Computed values

We ran r²SCAN+SOC on monoclinic Ca3Zn2As4 [C2/m] (remark: doubtful: it includes the strain energy of another functional's geometry) and found that its energy of formation is -1.0 eV/atom.

When a neutral Ag vacancy (8-fold site) in BaAg3In4 [P4/mmm] (32-atom cell, from the pure elements) is calculated with PBEsol, the defect formation energy is 0.5 eV.

Experiment gives undoped NiO (R-3m) a band gap of 4.0 eV (powder, O K-edge x-ray emission and absorption). When Pb substituting for Ni (Pb_Ni) in rhombohedral NiO [R-3m] (sublattice concentration 1/14) is calculated with r2SCAN, the calculated widest gap near the Fermi level is 1.295 eV and the calculated gap between filled and empty levels is 1.295 eV.

When a (010)-oriented monoclinic Ti3VC2N2 surface [Cm] (film thickness 4.5 Å) is calculated with r²SCAN+D3(BJ)-ATM, the work function is 3.7 eV.

In experiments on undoped Cu2HgSnS4 (I-42m), the optical gap is 0.9 eV (at an unstated temperature). We ran r2SCAN on Li substituting for Hg (Li_Hg) in stannite Cu2HgSnS4 (sublattice concentration 1/4) and found that its calculated widest gap near the Fermi level is 0.277 eV and its calculated gap between filled and empty levels is 0.000 eV.

When trigonal Pt7ZnCu [P312] is calculated with HSE06, the calculated band gap is 0.0 eV.

When Te substituting for P (Te_P) in triclinic MgP2H10O10 [P-1] (sublattice concentration 1/4) is calculated with DD-PBE0 (remark: doubtful), the calculated widest gap near the Fermi level is 4.569 eV.

We ran HSE06 on a (11-20)-oriented hexagonal HfPo surface [P63/mmc] (film thickness 5.6 Å) and found that its work function is 3.6 eV.

When a (010)-oriented monoclinic Al2PN surface [Cm] (film thickness 5.2 Å) is calculated with PBEsol+D3, the calculated smallest direct gap is 1.851 eV.

We ran SevenNet-l3i5 (machine-learned potential) on Ti3TaRu2 [P4/mmm] and found that its lowest optical phonon at the zone centre (negative if imaginary) is 63.69 cm⁻¹.

When the (001) surface of Mn2Pd3 [I4/mmm] (15.5 Å film) is calculated with TM (remark: not the ground state), the work function is 4.7 eV.

We ran r2SCAN on tetragonal ordered Zr0.5Ti0.5N [I41/amd] and found that its lattice constant a is 4.443 Å, its lattice constant c is 8.815 Å, its density is 6.379 g/cm³, its mean distance to the nearest neighbour is 2.171 Å and its shortest distance between two atoms is 2.154 Å.

We ran PET-OMAD-S (machine-learned potential) on the (100) surface of Ir3RhAl4 [I4/mmm] (8.4 Å film) and found that its surface energy is 2.0 J/m2.

When orthorhombic ordered Si2.5Ge0.5C2 [Imm2] is calculated with r2SCAN, the mean distance from Si to its 2 nearest neighbours is 1.917 Å.

We ran WC on a (11-20)-oriented rhombohedral BaCu2Al surface [R-3m] (film thickness 12.8 Å) (remark: doubtful: it includes the strain energy of another functional's geometry) and found that its surface energy is 1.0 J/m2.

We ran PBEsol on a (110)-oriented tetragonal ordered Mg0.75Zn0.25Au surface [P4/mmm] (film thickness 6.9 Å) and found that its surface energy is 0.9 J/m2.

We ran r2SCAN on Cu2ZrSSeTe [P-1] and found that its lattice constant a is 3.954 Å, its lattice constant b is 7.255 Å and its lattice constant c is 9.932 Å.

We ran r²SCAN+rVV10 on tetragonal FeZn [P4/mmm] and found that its net moment is 1.3 μB/atom.

We ran DD-RSH-CAM on Ca3SeC3 [P-6m2] and found that its calculated band gap is 2.4 eV.

When neutral Sc on the Ga site (Sc_Ga) (site 2 of 3) in orthorhombic Sc4PdGa3 [Pmm2] (supercell size: 32 atoms) is calculated with LDA, the density of states within about 0.4 eV of the Fermi level is 0.874 states/eV per atom.

When orthorhombic Ti4Mo5 [Fmmm] is calculated with EAM (force field), the volume is 16 Å³/atom.

We ran WC on a (10-10)-oriented trigonal HfNiAuAl surface [P-3m1] (film thickness 11.0 Å) and found that its density of states within about 0.2 eV of the Fermi level is 0.612 states/eV per atom.

We ran HSE06 on the (110) surface of Sc3BC3 [P4/mmm] (4.7 Å film) and found that its calculated band gap is 0.5 eV.

When Hf substituting for Sc (Hf_Sc) (10-fold site) in monoclinic Sc3FeSi3 [C2/m] (sublattice concentration 1/18) is calculated with PBEsol, the substitution energy is -0.1 eV.